Simulation summary

We ran MACE-MPA-0+D3(BJ) (machine-learned potential) on B1 CsCl and found that its average volume per atom is 42.0 A^3/atom. In experiments on CsCl (Fm-3m), the volume is 43.24 Å³/atom (diffraction).

We ran SCAN on SiO2 (space group I41/amd) and found that its average volume per atom is 8.5 A^3/atom. In experiments on SiO2 (P3121), the volume is 12.62 Å³/atom (diffraction).

We ran DFT (PBEsol) on Si4C3Ge (space group Amm2) and found that its average volume per atom is 12.6 A^3/atom.

We ran DFT (PBE) on Pt3Zn3Sn2 (space group Pmm2) (biaxially strained by -1% in the (010) plane) and found that its average volume per atom is 18.0 A^3/atom.

When RbCuScN2 (space group P-4m2) is calculated with PET-OMat-S (machine-learned potential), the average volume per atom is 19.1 A^3/atom.

When KNbO3 (space group Amm2) (initial space group Amm2) is calculated with MACE-MPA-0 (machine-learned potential), the average volume per atom is 13.7 A^3/atom. When it is measured, the volume is 12.94 Å³/atom (diffraction).

When ZnGeO3 (space group C2/c) is calculated with rigid-ion Morse (force field), the average volume per atom is 13.3 A^3/atom.

When NbAs (space group I41md) (+1.5% uniaxial strain along [100]) is calculated with DFT (PBEsol), the average volume per atom is 17.2 A^3/atom. When unstrained NbAs (I41md) is measured, the volume is 17.39 Å³/atom (diffraction).

We ran AM05 on TiAg (space group P-6m2) and found that its average volume per atom is 16.5 A^3/atom. As measured, TiAg (P4/mmm) has a volume of 17.17 Å³/atom (diffraction).

When WO3 (space group P-42_1m) is calculated with PET-MAD-S 1.6 (machine-learned potential), the average volume per atom is 13.9 A^3/atom. Measurements on WO3 (P21/c) find a volume of 13.24 Å³/atom (diffraction).

We ran PET-MAD-S 1.6 (machine-learned potential) on Pd3Pb2S2 (space group R-3m) (-2% axial strain in the [11-20] direction) and found that its average volume per atom is 20.7 A^3/atom.

We ran CHGNet 0.3.0 (machine-learned potential) on MnS (space group R-3m) and found that its average volume per atom is 17.1 A^3/atom. When MnS (F-43m) is measured, the volume is 21.95 Å³/atom (diffraction).